Simulation summary

MACE-MPA-0 (machine-learned potential) gives PScTi (space group #129) an enthalpy of formation of -1.16 eV/atom.
SG4 predicts that BrCl<sub>3</sub>Fr<sub>6</sub>H<sub>2</sub> (space group #8) (+3% biaxial strain in the (100) plane) has an average electronic part of the relative permittivity of 2.742 and a directionally averaged long-wavelength refractive index of 1.656.
GGA-PBEsol predicts that BiLiOSe (space group #129) (-2.25% biaxial strain in the (001) plane) (remark: without LO-TO splitting) has an ω<sub>max</sub>(Γ) of 482 cm⁻¹.
HSE predicts that ScIn2AlN4 (space group Pmm2) (remark: without LO-TO splitting) has an ω<sub>max</sub>(Γ) of 667 cm⁻¹.
As measured, Cu3S4Sb (I-42m) has a highest zone-centre phonon of 344 cm⁻¹ (film, Raman). r²SCAN gives Cu<sub>3</sub>S<sub>4</sub>Sb (space group #215) (+2.4% uniaxial strain along [111], other dimensions held) (remark: without LO-TO splitting) an ω<sub>max</sub>(Γ) of 293 cm⁻¹.
HSE predicts that ordered AlP<sub>0.4</sub>As<sub>0.4</sub>Sb<sub>0.2</sub> (space group #160) has a calculated band gap E<sub>g</sub> of 0.91 eV.
GGA-PBEsol predicts that PbHgS2 (space group P3m1) (remark: doubtful) has an average electronic part of the relative permittivity of 9.347 and a directionally averaged long-wavelength refractive index of 3.057.
HISS predicts that CdN<sub>2</sub>Si (space group #122) has a calculated band gap E<sub>g</sub> of 3.82 eV.
HSE gives CuAu-ordered Ga<sub>0.5</sub>Al<sub>0.5</sub>N (+1.12% shear strain between [100] and [001]) a calculated lowest direct bandgap of 4.169 eV.
HSE predicts that AgScSnO4 (space group I-4) has a theoretical density of 4.354 g/cm³, a mean distance to the closest neighbouring atom of 2.016 Å, a lattice constant a of 5.271 Å, a c-axis length of 9.211 Å and a mean distance between the tin site and the 4 closest atoms of 1.942 Å.
r²SCAN predicts that Fe<sub>3</sub>SiTi<sub>2</sub> (space group #164) has a calculated band gap E<sub>g</sub> of 0.77 eV.
HSE gives ordered Mg<sub>0.25</sub>Cd<sub>0.25</sub>Zn<sub>0.5</sub>O (space group #156) a calculated lowest direct bandgap of 1.913 eV.
r²SCAN gives ordered HgS<sub>0.5</sub>Se<sub>0.25</sub>Te<sub>0.25</sub> (space group #38) an average volume per atom of 29.2 Å3/atom.
HSE gives double perovskite Ba<sub>2</sub>LiO<sub>6</sub>Re (space group #225) a calculated band gap E<sub>g</sub> of 3.15 eV.
vdW-DF3-opt2 gives InTi<sub>3</sub>Zn<sub>2</sub> (space group #123) an average volume per atom of 16.2 Å3/atom.
HISS predicts that ordered Fe<sub>3</sub>Sn<sub>0.5</sub>Si<sub>0.5</sub> (space group #123) (remark: doubtful) has an average volume per atom of 13.4 Å3/atom.